formula & symmetry & system & functional & remark & result & measured \\
\hline
Pr$_2$CoGa$_8$ & P4/mmm & - & DFT-PBE & - & V/N 19.6 Å³ per atom & - \\
MnCo7 & P4/mmm & +2% biaxial strain in the (110) plane, other dimensions held & MEAM (force field) & - & strain energy per atom 11.77 meV/atom; mean in-plane normal stress in the tension-positive convention 8.063 GPa & - \\
WMoO$_6$ & - & two-dimensional (2D) nanosheet & HSE06@PBE & - & calculated energy gap 2.85 eV & - \\
Hf$_3$SnO$_8$ & P2/m & - & DFT-PBEsol & - & V/N 12.3 Å³ per atom & - \\
K4SnS4 & P-43m & -1.5% biaxial strain in the (001) plane & PBE0@PBE & - & calculated energy gap 3.58 eV & - \\
GaGe2SbS5 & - & sheet & DFT-PBE & doubtful & electron band mass 0.93 m₀ & - \\
double perovskite MgLa$_2$TiO$_6$ & - & (001) in-plane biaxial strain of +1.5% & DFT-PBE & - & V/N 12.7 Å³ per atom & unstrained MgLa2TiO6 (P21/c): volume 12.10 Å³/atom (diffraction) \\
Zn$_3$SeTe$_2$ & C222 & - & AM05 & doubtful: it includes the strain energy of another functional's geometry & formation energy -0.48 eV atom⁻¹ & - \\
Ge$_3$Si$_3$N$_8$ & Pm & uniaxial strain ∥ [001]: +1% & MACE-MPA-0 (machine-learned potential) & - & V/N 11.6 Å³ per atom & - \\
Ge2STe & Pm & +0.8% biaxial strain in the (001) plane & DFT-HSE06 & doubtful & calculated direct band gap 0.509 eV & - \\
NaLiGa$_2$Se$_4$ & C222$_1$ & uniaxial strain ∥ [010]: +1.5% & DFT-PBEsol & - & a-axis lattice constant 9.209 Å; lattice constant b 9.794 Å; c-axis length 9.104 Å; crystallographic density D$_x$ 3.925 g/cm3; avg. NN distance r$_{NN}$ 2.463 Å; min. Li–1NN distance 2.555 Å & - \\
CeOTe & - & two-dimensional (2D) nanosheet & DFT-PBEsol & - & avg. NN distance r$_{NN}$ 2.581 Å; vertical distance between the top and bottom atoms 12.81 Å; a-axis lattice constant 3.884 Å; average of the 3 shortest interatomic distances from the Te site 3.107 Å & - \\
Sr$_3$Hf$_2$ZrO$_9$ & P4/mmm & (001) in-plane biaxial strain of -3% & DFT-r2SCAN & - & V/N 13.4 Å³ per atom & - \\
B2 CoAl & Pm$\bar{3}$m & - & DFT-PBE & - & crystallographic density D$_x$ 6.117 g/cm3; avg. NN distance r$_{NN}$ 2.474 Å; a-axis lattice constant 2.857 Å; average of the 8 shortest interatomic distances from the Co site 2.474 Å & density 6.07 g/cm³ (pycnometric), a = 2.85 Å (CsCl type) \\
Ba$_4$CrTaO$_8$ & Cmmm & - & PBE+U & - & a-axis lattice constant 5.755 Å; lattice constant b 13.48 Å; c-axis length 5.749 Å & - \\
In6AlP4As3 & R3m & - & PET-OMat-S (machine-learned potential) & - & C$_{44}$ 26.29 GPa & - \\
W$_2$Zr$_2$S$_3$Se$_5$ & P3m1 & - & PBE+D3(BJ) & - & crystallographic density D$_x$ 6.864 g/cm3; avg. NN distance r$_{NN}$ 2.549 Å; a-axis lattice constant 3.413 Å; c-axis length 24.96 Å; average of the 6 shortest interatomic distances from the Zr site 2.594 Å & - \\
K$_3$W$_4$O$_{12}$ & Im$\bar{3}$m & uniaxially strained by +2% along [001], zero transverse strain & DFT-PBEsol & - & calculated energy gap 0.00 eV & - \\
HfN & P-6m2 & - & DFT-PBEsol & - & formation energy -1.48 eV atom⁻¹ & HfN (NaCl type, Fm-3m): formation enthalpy -369.4 kJ/mol \\
PbTa$_2$O$_6$ & R3 & - & MS2 & - & calculated direct band gap 3.355 eV & - \\
3C-SiC & F$\bar{4}$3m & - & GFN1-xTB (tight binding) & - & empirically predicted hardness H$_V$ 20.73 GPa; longitudinal acoustic velocity (polycrystalline average) 11.46 km s⁻¹; speed of sound (shear waves, polycrystal) 6.818 km s⁻¹; Debye temperature from elastic constants 1002 K & microindentation hardness 25.5 GPa (β), longitudinal speed of sound 11.2 km/s (cubic), Debye temperature 1200 K (3C, quoted as acoustic-phonon Debye temperature, approximate); SiC (phase not stated): transverse speed of sound 7.49 km/s \\
NbWSe$_2$Te$_2$ & P$\bar{6}$m2 & - & DFT (LDA) & - & D(E) averaged from about 0.2 eV below to about 0.2 eV above E$_F$ 0.554 states/eV per atom & - \\
rutile-type IrO$_2$ & - & - & DFT-PBEsol & - & V/N 10.5 Å³ per atom & volume 10.68 Å³/atom (diffraction) \\
CuInO$_2$ & P4mm & - & DFT (LDA) & - & formation energy -0.91 eV atom⁻¹ & - \\